At the AM05 level, CrRuCN (R3m, No. 160) shows a net magnetization of 0.3 Bohr magnetons per atom.

At the DFT (PBEsol) level, LaMn2Co3 (P6/mmm, No. 191) (remark: doubtful) shows a net magnetization of 1.1 Bohr magnetons per atom.

At the DFT (PBEsol) level, Co3Ni5B4 (Amm2) (-3% biaxial strain in the (001) plane, other dimensions held) shows a net magnetization of 0.1 Bohr magnetons per atom.

At the DFT (PBE) level, BeCo (Pm-3m, No. 221) shows a net magnetization of 0.2 Bohr magnetons per atom.

According to rSCAN, LaFeO3 (Pm-3m, No. 221) (at 3 GPa) has a net magnetization of 0.7 Bohr magnetons per atom. Experiment gives LaFeO3 (orthorhombic perovskite, Pnma) at ambient pressure a saturation moment per atom of 0.0088 μB (single crystal, in a saturating field, weak ferromagnetic moment of canted antiferromagnet, bulk).

At the DFT (PBEsol) level, La2AlNiO6 (P4/mmm, No. 123) ((001) biaxial strain, ε = +1%) shows a net magnetization of 0.0 Bohr magnetons per atom.

According to DFT-LDA, MnGaGe (P4/nmm, No. 129) ((100) biaxial strain, ε = -1%) has a net magnetization of 0.7 Bohr magnetons per atom. Experimentally, unstrained MnGaGe (P4/nmm) has a saturation moment per atom of 0.5533 μB (4.2 K, saturation magnetization).

At the DFT (PBE) level, L12 FePt3 (Pm-3m, No. 221) (remark: not the ground state) shows a net magnetization of 1.0 Bohr magnetons per atom. Experiment gives FePt3 (disordered fcc, Fm-3m) a saturation moment per atom of 1 μB (disordered by cold working, low temperature).

At the AM05 level, MnFeAgGe (F-43m, No. 216) shows a net magnetization of 1.3 Bohr magnetons per atom.

According to SCAN, Mn2CoCuSb2 (R3m, No. 160) has a net magnetization of 1.3 Bohr magnetons per atom.

At the DFT (PBEsol) level, Ti2CrN3 (C2/c, No. 15) shows a net magnetization of 0.3 Bohr magnetons per atom.

At the DFT (PBE) level, MnS (P63/mmc) (at 20 GPa) shows a net magnetization of 0.0 Bohr magnetons per atom.

At the PBE+U level, Co3Mn4O6F6 (I-43m, No. 217) shows a net magnetization of 0.4 Bohr magnetons per atom.

According to DFT-LDA, MnFe2Ni3 (P2/m, No. 10) has a net magnetization of 1.3 Bohr magnetons per atom.

At the rVV10 level, FeTaSe4 (P-6m2, No. 187) (AFM, alternating (0001) planes) shows a net magnetization of 0.0 Bohr magnetons per atom.

At the DFT (PBE) level, NaMnF4 (P21/c) (+3% biaxial strain in the (001) plane, other dimensions held) shows a net magnetization of 0.7 Bohr magnetons per atom.